First-principles data

crystal & space group & system & experimental value & functional & V/N [Å3/atom] \\
\hline
InGaO$_{3}$ II & - & - & volume = 11.42 Å³/atom (diffraction) & PBE+D3 & 12.0 \\
Cu4 In3 Sn1 & Pmm2 & -2.4% uniaxial strain along [001] & - & r2SCAN & 17.6 \\